First-principles data

Calculations on CsCl-type InPd with the RPA on formation and cohesion (on r2SCAN's orbitals) yield an E_coh (RPA) of 3.61 eV per atom.
With the RPA on formation and cohesion (on r2SCAN's orbitals), we obtain for PtZr4Si4 (#38) an E_coh (RPA) of 6.24 eV per atom.
Calculations on In5Pd7 (#12) with the RPA on formation and cohesion (on r2SCAN's orbitals) yield an E_coh (RPA) of 3.70 eV per atom.
With the RPA on formation and cohesion (on r2SCAN's orbitals), we obtain for SiAs4Te7 (#164) an E_coh (RPA) of 2.55 eV per atom and a RPA-calculated E_form of 0.06 eV per atom.
Calculations on ordered Mg0.5Cd0.5O (#166) with the RPA on formation and cohesion (on r2SCAN's orbitals) yield an E_coh (RPA) of 3.93 eV per atom and a RPA-calculated E_form of -2.10 eV per atom.
Calculations on FeB-type PtY with the RPA on formation and cohesion (on r2SCAN's orbitals) yield an E_coh (RPA) of 6.25 eV per atom and a RPA-calculated E_form of -1.32 eV per atom. Experimentally, PtY (Pnma) has a formation enthalpy of -208 kJ/mol, or -1.078 eV/atom (powder, direct synthesis calorimetry at 1473 K).
Calculations on Ti8C2N3 (#12) with the RPA on formation and cohesion (on r2SCAN's orbitals) yield an E_coh (RPA) of 6.23 eV per atom.
With the RPA on formation and cohesion (on r2SCAN's orbitals), we obtain for ordered Cd0.75Zn0.25Se (#215) an E_coh (RPA) of 2.47 eV per atom and a RPA-calculated E_form of -0.77 eV per atom.
Calculations on RhScP (#62) with the RPA on formation and cohesion (on r2SCAN's orbitals) yield an E_coh (RPA) of 5.62 eV per atom and a RPA-calculated E_form of -1.31 eV per atom.
Calculations on Y2PtAs2 (Ibam) with the RPA on formation and cohesion (on r2SCAN's orbitals) yield an E_coh (RPA) of 5.28 eV per atom.
With the RPA on formation and cohesion (on r2SCAN's orbitals), we obtain for Sn2Sr2Te (#166) an E_coh (RPA) of 3.53 eV per atom.
Calculations on ZrTiO4 (P2/c) with the RPA on formation and cohesion (on r2SCAN's orbitals) yield an E_coh (RPA) of 6.77 eV per atom.
With the RPA on formation and cohesion (on r2SCAN's orbitals), we obtain for Mg3Te2Se (#9) an E_coh (RPA) of 3.05 eV per atom and a RPA-calculated E_form of -1.23 eV per atom.
Calculations on SnSr3 (#176) with the RPA on formation and cohesion (on r2SCAN's orbitals) yield an E_coh (RPA) of 2.43 eV per atom.
With the RPA on formation and cohesion (on r2SCAN's orbitals), we obtain for Ni4GeAs (#62) an E_coh (RPA) of 4.17 eV per atom.